First-principles data

Formula  Space group  Theory  Remark  Top optical phonon [cm⁻¹]  measured
CaAlB3O7  Cmme  r2SCAN  without LO-TO splitting  1242  -
YScO2(O2)  Cm  r2SCAN  without LO-TO splitting  905  -
Bi2SiO5  Cmc21  r2SCAN  without LO-TO splitting  1032  -
SrNi2(AsO4)2  R-3  r2SCAN+U  without LO-TO splitting  911  -
Ag2Te4O11  P-1  HSE06  without LO-TO splitting  821  -
MgAl2O4 spinel  -  HSE06  without LO-TO splitting  774  highest zone-centre phonon = 782 cm⁻¹ (cubic spinel, single crystal, Raman spectroscopy)
Ca3MoO6  P21/c  r2SCAN  without LO-TO splitting  780  -
Zr3SiO8  I-42m  r2SCAN  without LO-TO splitting  847  -